Computed values

At the LDA level, the (100) surface plane of ordered MgSn₀.₅Si₀.₅N₂ in I4̄ (film thickness 7.1 Å) shows a work function of 5.77 eV.
At the PBEsol level, a neutral Ge vacancy in GeTi3O8 in C2/m (48-atom cell, from the pure elements) shows a formation energy of 10.21 eV.
According to PBEsol, YGaO3 in R-3c has a hole mass (harmonic mean over directions) of 1.253 m_e and a highest zone-centre vibration of the computed cell of 705.3 cm⁻¹.
In the lab, BaZr0.5Ti0.5O3 (alloy, Pm-3m) shows a band gap of 3.3 eV (diffuse reflectance). According to HSEsol, ordered BaZr₀.₅Ti₀.₅O₃ in Fm3̄m has a theoretical widest gap near the Fermi level of 3.799 eV and a theoretical gap between filled and empty levels of 3.799 eV.
At the PBE level, the (010) surface plane of Al₆As₃P₂Sb in Cm (film thickness 18.2 Å) shows a theoretical smallest direct gap of 1.427 eV.
According to PBEsol, neutral P on the As site (P_As) in Al₆As₂P₃Sb in C2 (36-atom supercell, referenced to the pure elements) has a formation energy of -0.28 eV.
According to r2SCAN, the (101̄0) surface plane of ordered Mg₀.₅Zn₀.₅O in R3̄m (film thickness 3.5 Å) has a surface energy of 1.74 J/m2.
According to LDA, the (100) surface plane of InNi₂Sb in Pmn2₁ (film thickness 3.8 Å) has a work function of 4.43 eV.
At the HSE06@PBE level, wolframite InO₄Ta in P2/c shows a theoretical widest gap near the Fermi level of 5.284 eV and a theoretical gap between filled and empty levels of 5.284 eV.
According to RPBE, the (111) surface plane of Pd (film thickness 11.2 Å) has a density of states within about 0.2 eV of the Fermi level of 2.206 states/eV per atom.
According to PBE, LiMg₅ in P6̄2m has a density of 1.602 g/cm³, a mean distance to the nearest neighbour of 3.125 Å, a lattice constant a of 5.504 Å, a lattice constant c of 5.077 Å, a mean distance from Mg to its 12 nearest neighbours of 3.156 Å and a mean distance from Li to its 12 nearest neighbours of 3.148 Å.
At the PBE+D3(BJ) level, a neutral In vacancy (V_In) (site 1 of 2) in InS in P6̄m2 (simulation box of 32 atoms) shows a mean outward shift of the defect site's first shell of neighbours of -0.381 Å and a largest shift of a host atom of 1.522 Å.
At the PBE level, the (001) surface plane of barite-type ClKO₄ (film thickness 11.2 Å) shows a surface energy of 0.10 J/m2.
According to MACE-MPA-0 (machine-learned potential), BaO₆SnSrTi in Pmmm has a shear modulus (Hill average) of 88.21 GPa, a Young's modulus (Hill average) of 220.9 GPa, a highest zone-centre vibration of the computed cell of 705.4 cm⁻¹, a Poisson's ratio (Hill average) of 0.252, a longitudinal speed of sound in a polycrystal of 6.642 km/s and a transverse speed of sound in a polycrystal of 3.824 km/s.
According to PBE, neutral In on the Au site (In_Au) (next to 3 Ag, 6 Au and 2 In) in AgAu₃In in P3m1 (30-atom supercell, referenced to the pure elements) has a formation energy of -0.02 eV.
According to PBE, the (010) surface plane of ordered CuCl₀.₅I₀.₅ in Pmc2₁ (film thickness 21.0 Å) has a surface energy of 0.04 J/m2.